crystal; symmetry; system; experiment; method; remark; highest phonon wavenumber at q = 0 (without LO–TO splitting) [1/cm]
Rh2O3(II)-type In2O3; -; uniaxially strained by +1.5% along [010], zero transverse strain; In2O3 (Ia-3): highest zone-centre phonon 636 cm⁻¹ (at 10 K, by Raman spectroscopy, on a single crystal); GGA-PBEsol; without LO-TO splitting; 586
LaPd2Pt2Ag; Imm2; -; -; r²SCAN; without LO-TO splitting; 255
cubic MgTi2O4; -; [001] axis strained uniaxially by +2%; -; PET-MAD-S 1.6 (machine-learned potential); without LO-TO splitting; 611
AgAlSe2; P3m1; [1-100] axis strained uniaxially by -1.5%; -; r²SCAN; without LO-TO splitting; 367
Al4BNPAs3; Cm; -; -; GGA-PBEsol; without LO-TO splitting; 732
Sc2Fe3Ir; R-3m; -; -; GGA-PBEsol; without LO-TO splitting; 335
Ga2Al2As3Bi; Cmm2; -; -; GFN1-xTB (tight binding); without LO-TO splitting; 318
VTaGe4; C2/m; -; -; GGA-PBEsol; without LO-TO splitting; 252
LuTaN2; P63/mmc; -; -; PET-MAD-S 1.6 (machine-learned potential); without LO-TO splitting; 675
RbAuSeTe2; C2/c; -; -; MACE-MPA-0 (machine-learned potential); without LO-TO splitting; 188
NaIn3P2Se2; P-4m2; -; -; GGA-PBEsol; without LO-TO splitting; 322
MgZrTa; Cmme; -; -; PET-OMAD-S (machine-learned potential); without LO-TO splitting; 237
ZrPd3; Pm-3m; -; -; optB86b-vdW; without LO-TO splitting; 200
PbSi4C4Sn; P3m1; fixed GeSi4C4Sn cell; -; GGA-PBEsol; without LO-TO splitting; 915
Pb5Se4Te; C2/m; +0.75% uniaxial strain along [001]; -; r²SCAN; without LO-TO splitting; 134
PtNi2Co3; P4/mmm; fixed PtNi2Al3 cell; -; HSE; "doubtful: the run may have ended in a false, metastable or unconverged electronic or spin state; without LO-TO splitting"; 254
KHS; P21/m; -; -; HSE; without LO-TO splitting; 2678
Zn4SSe2Te; Pmm2; -; -; Stillinger-Weber (force field); without LO-TO splitting; 428
GaSi5; P-6m2; -; -; GGA-PBEsol; without LO-TO splitting; 288
K4IBrCl2F4; Amm2; -3% biaxial strain in the (001) plane; -; GGA-PBEsol; without LO-TO splitting; 366
CaLaPdAu; F-43m; -; -; GGA-PBEsol; without LO-TO splitting; 178
Al4As3Sb; Pmm2; -; -; r²SCAN; without LO-TO splitting; 380
Y2In2GaN5; R-3m; -0.75% isotropic strain within the (10-10) plane; -; r²SCAN; without LO-TO splitting; 605
B2NP; P-4m2; -; -; GGA-PBEsol; without LO-TO splitting; 910
fluorite-type PtAl2; Fm-3m; [111] axis strained uniaxially by -1.2%; -; GGA-PBEsol; without LO-TO splitting; 301
Ag2Cu3Al3; R32; -; -; PET-OMAD-S (machine-learned potential); without LO-TO splitting; 357
ThNF; R-3m; +1.5% biaxial strain in the (0001) plane; -; GGA-PBEsol; without LO-TO splitting; 566
Mo2Ru3Ni; P3m1; +0.75% shear deformation between [11-20] and [1-100]; -; GGA-PBEsol; without LO-TO splitting; 257
PdCu2Sn4; R-3m; -; -; SevenNet-0 (machine-learned potential); without LO-TO splitting; 181
Lu2AlSn3O6; C2/m; fixed Lu2ScSn3O6 cell; -; GGA-PBEsol; without LO-TO splitting; 541
GaAs; P42/mnm; under biaxial strain of +3.6% in the (001) plane, other dimensions fixed; unstrained GaAs (F-43m): highest zone-centre phonon 268.2 cm⁻¹ (far-infrared ellipsometry); PET-OMat-S (machine-learned potential); without LO-TO splitting; 242
YSc2InN; P4/mmm; [110] axis strained uniaxially by +1.5%; -; DFT-LDA; without LO-TO splitting; 505